hexagonal GaInS3 in P6_1, No. 169
functional: G0W0 with spin-orbit coupling
calculated band gap: 3.50 eV
lab value: band gap = 2.73 eV (imaging spectroscopic ellipsometry)

tetragonal ordered Al2SiTe0.125Se0.875 in I-4, No. 82
functional: r2SCANh
calculated band gap: 1.81 eV

orthorhombic AlNaP2S6 in Fdd2, No. 43
functional: DFT-r2SCAN
calculated band gap: 3.06 eV

monoclinic CdCu2GeTe3S in Cm, No. 8
functional: DFT-HSE06
calculated band gap: 0.74 eV

tetragonal ordered Mg0.75Hg0.25Te in I-42m, No. 121
functional: DFT-HSE06
calculated band gap: 2.24 eV

Rb2Zn3GeP4 in C222, start: r²SCAN
functional: GW (G0W0@r2SCAN)
calculated band gap: 1.03 eV

ZnGeTeO6 in P42nm
functional: DFT-HSE06
calculated band gap: 2.72 eV

half-Heusler RuNbSb
functional: DFT-HSE06
calculated band gap: 1.02 eV

rhombohedral CdPb3Se4 in R-3m, No. 166
functional: HSE06 with spin-orbit coupling
calculated band gap: 0.46 eV

tetragonal Au2Ba5O8 in I4/mmm, No. 139
functional: DFT-HSE06
calculated band gap: 2.85 eV

tetragonal Ir3Rh5 in P4/mmm, No. 123
functional: DFT-r2SCAN
calculated band gap: 0.00 eV

triclinic NiLa4Si5O18 in P1, No. 1
functional: r2SCAN0
calculated band gap: 3.47 eV

Ca2Mn3O8 in C2/m
functional: DFT-HSE06
calculated band gap: 3.53 eV

Mg4Te3S in Pmm2
functional: DD-RSH-CAM with spin-orbit coupling
calculated band gap: 3.20 eV

monoclinic RuAu4SrBa8O16 in Cm, No. 8
functional: DFT-HSE06
calculated band gap: 1.67 eV

triclinic AlNi8Gd7O16 in P-1, No. 2
functional: DFT-HSE06
calculated band gap: 2.18 eV

defect chalcopyrite Ga2ZnS4
functional: DD-r2SCANH with spin-orbit coupling
calculated band gap: 4.07 eV

monoclinic In2Ag2GeSe6 in Cc, No. 9
functional: G0W0 with spin-orbit coupling
calculated band gap: 1.49 eV
lab value: band gap = 1.62 eV (100 K, optical absorption edge)

orthorhombic InZn2CuS4 in Pmn2_1, No. 31
functional: DD-r2SCANH with spin-orbit coupling
calculated band gap: 2.30 eV

CdIn2GeN4 in I-42m
functional: DD-RSH-CAM with spin-orbit coupling
calculated band gap: 1.21 eV

C6H8N4 in P21/c
functional: DFT-HSE06
calculated band gap: 4.21 eV

tetragonal Sc2TeO6 in P4_2/mnm, No. 136
functional: DFT-HSE06
calculated band gap: 4.35 eV

monoclinic Pb2MgB2O6 in C2/m, No. 12
functional: G0W0 with spin-orbit coupling
calculated band gap: 4.09 eV

montroydite (HgO)
functional: DFT-r2SCAN
calculated band gap: 1.62 eV
lab value: band gap = 2.2 eV (at an unstated temperature)